Calculated properties

| crystal | symmetry | case | theory | remark | result | observed |
|---|---|---|---|---|---|---|
| Li1 Rh1 Si1 Ti1 | F4̄3m, No. 216 | - | LDA | - | direction-averaged hole mass m_h (harmonic mean) 1.092 m0; Hill-averaged shear modulus G_H 95.80 GPa; Young's modulus (Voigt–Reuss–Hill average) 243.6 GPa; C11 252.7 GPa; C12 139.9 GPa | - |
| CsCdCuSe2 | Cmme | - | HSE06 | - | computed minimum direct band gap 3.109 eV | - |
| ordered Li₃As₀.₅P₀.₅ | P3̄m1, No. 164 | 2/2 SL | HSE06 | - | computed E_gap 1.15 eV | - |
| Bi2 O1 S2 | Ibam, No. 72 | +3% [100]/[001] shear strain | HSE06 | - | computed E_gap 2.11 eV | unstrained Bi2 O1 S2 (tetragonal layered, CeOBiS2 type, P4/nmm): band gap 0.99 eV (powder, diffuse reflectance) |
| C2 Hf1 Si1 | R3m, No. 160 | - | LAK | - | ΔH_f -0.11 eV atom⁻¹ | - |
| Al1 Co1 Ru1 | Cmcm, No. 63 | biaxial ε_∥ = +1.6%, (001) plane | r2SCAN | - | density of states within about 0.2 eV of the Fermi energy 0.602 states/eV per atom; electron spin polarization in an energy window around E_F -43.84 %; maximum atom-resolved spin moment 2.136 Bohr magnetons; energy relative to the unstrained structure 7.214 meV per atom; average in-plane normal stress (+ tensile, − compressive) 5.604 GPa | - |
| Ge1 Ir1 Si1 | Pmn2₁, No. 31 | - | HSE12 | - | lowest ω_opt(Γ) (< 0 if imaginary) 72.56 cm⁻¹ | - |
| In2AlAsSb2 | I-4m2 | - | r2SCAN | - | lowest ω_opt(Γ) (< 0 if imaginary) 49.82 cm⁻¹; directionally averaged lattice thermal conductivity κ_L at 300 K 15.56 W m⁻¹ K⁻¹; lattice thermal conductivity perpendicular to the c axis at 300 K 17.18 W m⁻¹ K⁻¹; isotropic average of the lattice thermal conductivity tensor at 300 K in the absence of isotopic disorder 15.66 W m⁻¹ K⁻¹ | - |
| TiNi2Al | P63/mmc | - | LDA | doubtful: it includes the strain energy of another functional's geometry | ΔH_f -0.59 eV atom⁻¹ | - |
| Au1 Co1 P1 | P4/nmm, No. 129 | using the RhCoP cell parameters | SOGGA | - | computed E_gap 0.00 eV | - |
| C1 N4 Nb4 W1 | P6̄m2, No. 187 | - | PET-OMat-S (machine-learned potential) | - | K_0 310 GPa | - |
| Li1 N2 Ta1 | I4̄2d, No. 122 | - | LDA | doubtful | direction-averaged hole mass m_h (harmonic mean) 1.521 m0 | - |
| CsCl-type caesium iodide | Pm3̄m, No. 221 | 2 GPa | PBEsol | - | K_0 23 GPa | CsI (Pm-3m) at ambient pressure: bulk modulus 12.4 GPa (single crystal, 295 K, from single-crystal elastic constants) |
| ordered Zn₀.₅Cd₀.₅SnPAs | C2, No. 5 | [001] axis strained uniaxially by +2% | HSE06 | - | computed E_gap 0.83 eV | - |
| NbVRh2Pt2Zn2 | C222 | - | SevenNet-0 (machine-learned potential) | - | ΔH_f -0.52 eV atom⁻¹ | - |
| Co1 Ni2 Ru3 Sc6 | I4mm, No. 107 | - | LDA | doubtful: it includes the strain energy of another functional's geometry | ΔH_f -0.54 eV atom⁻¹ | - |
| Br6 Pd1 Sr1 | R3̄, No. 148 | - | GW (G0W0@HSE06) | - | computed E_gap 2.86 eV | - |
| S3 Se3 Sn2 Zr1 | P3m1, No. 156 | [112̄0] axis strained uniaxially by +0.75% | HSE06+D3(BJ) | without LO-TO splitting | highest Γ-point phonon frequency 347 cm⁻¹ | - |
| Cd3ZnS3Te | P3m1 | +3% biaxial strain in the (0001) plane | PBEsol | - | energy relative to the unstrained structure 11.89 meV per atom; average in-plane normal stress (+ tensile, − compressive) 2.411 GPa | - |
| Se6 Ti2 Zr1 | P3̄m1, No. 164 | - | LDA | without LO-TO splitting | highest Γ-point phonon frequency 307 cm⁻¹ | - |
| CaCrOS | Cmc21 | - | r2SCAN | - | computed E_gap 0.00 eV | - |
| Al1 Cu1 Y4 Zn2 | R3̄m, No. 166 | - | HSE06 | - | density of states within about 0.2 eV of the Fermi energy 0.575 states/eV per atom | - |
| Au1 Ta1 Zn4 | P6/mmm, No. 191 | - | r2SCAN | - | V/N 15.2 Å3/atom | - |
| Co3PdMn4 | Im-3m | on the lattice of Co3NiMn4 | LDA | - | density of states within about 0.2 eV of the Fermi energy 0.944 states/eV per atom; electron spin polarization in an energy window around E_F 52.31 %; maximum atom-resolved spin moment 2.874 Bohr magnetons | - |
| Hf2 Rh1 Zr1 | P4/mmm, No. 123 | - | HSE06 | doubtful: it includes the strain energy of another functional's geometry | ΔH_f -0.50 eV atom⁻¹ | - |
| BaS₃ (barium trisulfide) | Aea2, No. 41 | - | WC | - | computed E_gap 0.93 eV | BaS3 (P-421m): band gap 2.51 eV (nanostructure, diffuse reflectance) |
| Ag1 Al1 Cd1 Te3 | Cm, No. 8 | - | r2SCAN0 | - | computed minimum direct band gap 2.216 eV | - |
| SnSe (stannous selenide) | P3m1, No. 156 | - | r2SCAN+rVV10 | - | computed E_gap 0.00 eV | SnSe (B29, Pnma): band gap 0.88 eV |
| Ta3W5 | P4/mmm | - | LDA | - | density of states within about 0.2 eV of the Fermi energy 0.453 states/eV per atom | - |
| La1 N1 Ru2 Si2 | I4/mmm, No. 139 | - | PBEsol+DMFT | - | largest paramagnetic-state d-shell local moment at long times 0.043 Bohr magnetons; maximum equal-time d-shell moment 1.419 Bohr magnetons; QP mass enhancement 1.109 | - |
| Al3 Ni2 Ti1 | P4/mmm, No. 123 | using the CoNi₂Al₃ cell parameters | HSE06 | - | density of states within about 0.2 eV of the Fermi energy 0.261 states/eV per atom | - |
| Mg4SeO3 | Pm-3m | - | r2SCAN | - | direction-averaged hole mass m_h (harmonic mean) 0.686 m0 | - |